DFT results

r²SCAN+rVV10 predicts that NbS₂Sn (space group R3̄m) (remark: the magnetic order is undecided) has a largest atomic moment of 0.44 μB, a magnetisation of 0.06 T, a size of the spin polarisation at Fermi level of 28 % and a lead of parallel spins over the best other order of 3 meV per magnetic atom.
r²SCAN+rVV10 gives a S₃₀W₇(001) slab (space group P1) (against: water) a semilocal ionisation energy of 5.61 eV and a semilocal electron affinity of 3.77 eV.
r2SCAN meta-GGA predicts that TiSn2O4 (space group P42/mbc) (face: (0 0 1)) has a mean surface energy of the equilibrium shape of 0.36 J/m², a share of the equilibrium shape on its main form of face of 48 %, a flatness of the equilibrium shape of 1, an elongation of the equilibrium shape of 2.8, a sphericity of the equilibrium shape of 0.83 and a formation energy of a 5 nm particle of -2.154 eV per atom.
r2SCAN meta-GGA gives a neutral nitrogen vacancy defect in B₇N₂₃Sr₂₄ (space group P4mm) a change of the net moment by a vacancy of 1 μB.
r2SCAN meta-GGA gives NdZnAsO (space group R-3m) (remark: 4f levels left out) a computed band gap of 1.10 eV. Experimentally, NdZnAsO (P4/nmm) has a band gap of 1.9 eV (optical).
r2SCAN meta-GGA predicts that CoRuP2 (space group Pmn21) has an energy of formation of -0.56 eV/atom.
r2SCAN meta-GGA gives LaRh2Si (space group Cmcm) a volume of 18.8 Å³/atom.
r2SCAN meta-GGA gives Al₈La₃Mg (space group P4̄m2) a mean energy of a set of vacancies of 1.06 eV.
r2SCAN meta-GGA predicts that Co₃Ir₂Os (space group Amm2) has a volume of 12.5 Å³/atom.
r²SCAN+rVV10 gives Na₂S₁₂Zn₁₁ (space group P4₂/nmc) a density of 3.96 g/cm³, an energy above competing phases of 14 meV/atom and a cohesive energy of 3.31 eV/atom.
r2SCAN meta-GGA predicts that Hf₅S₁₈Sb₃TaTl₂ (space group P321) has an energy of formation of -1.19 eV/atom.
r2SCAN meta-GGA predicts that CdO₄Sb₂ (space group P4₂/mbc) has a mean electron mass of 0.96 m_e.
r2SCAN meta-GGA predicts that K₂La₄O₄Te₃ (space group I4/mmm) has a net moment of 0.00 μB/atom.
r2SCAN meta-GGA gives KHf4Nb2N9 (space group C2/m) a net moment of 0.00 μB/atom.
r²SCAN+rVV10 predicts that RbScTe₂ (space group R3̄m) (elements: metals) (remark: another defect is cheaper) has an energy of the cheapest swap of two unlike atoms of 4.28 eV.
HSE06 hybrid DFT predicts that BaCdCu₆In₆O₁₄ (space group R3̄) has a computed band gap of 1.73 eV.
r²SCAN+rVV10 gives a Ba₂F₁₈Na₃Th₃(021) slab (space group Cm) (remark: may be polar) a surface energy of 0.64 J/m2.
r²SCAN+rVV10 predicts that Sr2CaNi4 (space group R-3m) has a net moment of 0.00 μB/atom.
r²SCAN+rVV10 predicts that F₄O₄Sn₃ (space group P2₁/c) has a volume of 12.5 Å³/atom.
r²SCAN+rVV10 predicts that AlAs (space group P63) has a shear modulus of 39 GPa and a Young's modulus of 98 GPa. In experiments on AlAs (F-43m), the shear modulus is 44 GPa and the Young's modulus is 116 GPa.
r2SCAN meta-GGA gives Al₁₃C₂₈Hf₇Sc₁₅ (space group R3) a bulk modulus of 172 GPa.
r2SCAN meta-GGA gives Mn8Ru6Si4Bi5 (space group Cmmm) a volume of 17.5 Å³/atom.
r2SCAN meta-GGA predicts that Mo13Se25 (space group R3) has a bulk modulus of 34 GPa.
band alignment in G0W0 (on r²SCAN's bands) gives a Be₂MgN₂(011̄1) slab (space group P3̄m1) an ionisation energy by G0W0 at the most stable face of 5.36 eV and an electron affinity by G0W0 at the most stable face of -0.87 eV.